Calculated properties

DFT-PBEsol predicts that the (001) surface plane of TiO₂ (titanium(IV) oxide) (Pnma) (4.5 Å thin film) has a computed minimum direct band gap of 2.252 eV. As measured, bulk TiO2 (anatase, I41/amd) has a smallest direct gap of 3.5 eV.
DFT-r2SCAN gives the NiFe₂(010) surface (Immm) (5.1 Å thin film) (remark: doubtful: it includes the strain energy of another functional's geometry) a surface energy per unit area of 2.54 J/m^2.
DFT-PBEsol predicts that neutral F at an interstitial site in rock-salt lead monotelluride (Te-rich environment, 32 atoms per supercell) (remark: doubtful: it includes the strain energy of another functional's geometry) has a formation energy E_f of -2.15 eV.
DFT (LDA) gives a neutral Mg-on-Si antisite in Mg2SnSiN4 (I-4) (32-atom cell) a mean outward relaxation of the nearest neighbours around the defect of 0.251 angstrom and a displacement d_max of the most displaced host atom of 0.253 angstrom.
DFT-r2SCAN gives InAlAsBi (R3m) an a-axis lattice constant of 4.414 angstrom, a lattice constant c of 21.50 angstrom, a theoretical density of 5.844 g/cm^3, a ⟨dNN⟩ of 2.580 angstrom and a shortest interatomic distance of 2.456 angstrom.
PBE0@PBE predicts that the (110) surface of NaH (Fm-3m) (6.8 Å film) has a computed band gap Eg of 4.56 eV.
DFT-PBEsol predicts that Sn₂GeSi (P3m1) has an a-axis lattice constant of 4.271 angstrom and a lattice constant c of 14.00 angstrom.
PBE0 gives a neutral As-on-Ga antisite (next to 4 As) in Ga₂In₂As₃Sb (Pm) (simulation box of 32 atoms) a computed widest band gap in the vicinity of the Fermi level of 1.366 eV and a computed highest occupied to lowest unoccupied eigenvalue gap of 1.366 eV.
revPBE predicts that Hf5NbC2N4 (P-3m1) has a D(E) averaged from about 0.4 eV below to about 0.4 eV above EF of 0.290 states/eV per atom.
DFT-PBEsol gives a neutral Se-on-Hg antisite in ZnHgSeTe (R3m) (supercell size: 28 atoms, reference: pure elements) (remark: doubtful) a formation energy E_f of 1.13 eV.
r2SCAN+D4 predicts that GaAlS3 (R3c) has a direction-averaged hole mass mh (harmonic mean) of 0.625 mₑ, a Hill-averaged shear modulus GH of 47.93 GPa, an E_Hill of 124.8 GPa, an elastic tensor component C11 of 182.8 GPa, an elastic tensor component C12 of 81.59 GPa and an elastic tensor component C13 of 57.31 GPa.
LAK predicts that a neutral P vacancy (site 3 of 4) in InAl2P3 (Pmm2) (24-atom cell, from the pure elements) (remark: doubtful: it includes the strain energy of another functional's geometry) has a formation energy E_f of 4.12 eV.
MACE-MPA-0+D3(BJ) (machine-learned potential) gives a neutral O vacancy defect (next to 6 Mg) in ZnMg₃O₄ (Pm3̄m) (supercell size: 32 atoms, reference: pure elements) a formation energy E_f of 7.81 eV.
DFT (LDA) predicts that a (100)-oriented film of WGeSi (approx. thickness 8 Å, Ta instead of the outermost Ge) has a D(E) averaged from about 0.2 eV below to about 0.2 eV above EF of 0.693 states/eV per atom.
DFT-PBEsol gives GeSiCSn (P3m1) a D(E) averaged from about 0.2 eV below to about 0.2 eV above EF of 0.077 states/eV per atom.
PET-OMat-S (machine-learned potential) gives AlInB₂Sb₄ (Cm) a Debye temperature (elastic) of 260.4 K.
DFT-r2SCAN gives the (10-10) surface of h-ZrRuP (P-62m) (22.2 Å film) an E_vac − EF of 3.50 eV.
PBE0 predicts that Cu₂LiNaO₄ (P1̄) (remark: doubtful: it includes the strain energy of another functional's geometry) has a ΔH_mix relative to NaCuO₂ (C2/m) and LiCuO₂ (C2/m) of 23.48 meV per atom.
DFT (LDA) gives a nanosheet of WSSe (Cm) (N = 2 layers) (remark: doubtful: the result may have an error that comes from the set-up or the analysis) a conduction-band effective mass of 0.38 mₑ.
PBE+D3(BJ) gives the (101) surface plane of CuO (copper monoxide) (P4₂/mmc) (10.1 Å thin film) (remark: doubtful: it includes the strain energy of another functional's geometry) a surface energy per unit area of 1.24 J/m^2.
AM05 predicts that NbZrHfVO₈ (I4̄) has a maximum spin magnetic moment on a single atom of 1.747 μ_B.
DFT-PBEsol predicts that Ge substituting for Al in LaYAl2O6 (R32) (1 in 8) has an a-axis lattice constant of 5.313 angstrom, a lattice constant c of 12.92 angstrom, an avg. dopant–NN distance (6 neighbors) of 1.894 angstrom and a relative change in volume per atom of 0.627 %.
r2SCAN+D4 predicts that a neutral Si vacancy in Si2N2O (Cmc21) (30-atom cell, from the pure elements) (remark: doubtful: it includes the strain energy of another functional's geometry) has a formation energy E_f of 13.14 eV.
LAK gives Re at the W position in MoWGe₂Si₂ (P4mm) (site fraction 1/4) a D(E) averaged from about 0.4 eV below to about 0.4 eV above EF of 0.145 states/eV per atom.
DFT (LDA) gives AgAu₂ (P3̄m1) (remark: doubtful: it includes the strain energy of another functional's geometry) a formation energy from the elements of -0.03 eV/atom.
rev-vdW-DF2 gives a nanosheet of r-boron nitride (N = 4 layers) a ⟨dNN⟩ of 1.450 angstrom, a thickness d from the bottommost to the topmost atom of 9.857 angstrom and a mean interlayer spacing ⟨d⟩ of 3.285 angstrom.
rigid-ion Morse (force field) predicts that the GeTiO₄(100) surface (Cmmm) (6.5 Å thin film) has a surface energy per unit area of 1.71 J/m^2.
DFT (LDA) predicts that a (001)-oriented film of PdHfSi (approx. thickness 11 Å, Pb instead of the outermost Si) has a D(E) averaged from about 0.2 eV below to about 0.2 eV above EF of 0.529 states/eV per atom.
LAK gives Ni at the Ru position in Ru₂P (diruthenium phosphide) (Fm3̄m) (site fraction 1/16) a D(E) averaged from about 0.4 eV below to about 0.4 eV above EF of 1.005 states/eV per atom.
PW91 gives CuCrO₂ (copper(I) chromite) (C2/m) a maximum spin magnetic moment on a single atom of 2.589 μ_B. When CuCrO2 (R-3m) is measured, the ordered moment is 2.8 μB (single crystal, for Cr, 5 K, neutron diffraction).
DFT-r2SCAN predicts that the (100) surface of In3Cu5O4 (P2) (9.0 Å film) has a computed band gap Eg of 0.00 eV.
DFT (LDA) gives Si₄Ge₃C (P4̄3m) a D(E) averaged from about 0.4 eV below to about 0.4 eV above EF of 0.106 states/eV per atom and a ΔH_mix relative to SiGe (F4̄3m) and SiC (F4̄3m) of 264.0 meV per atom.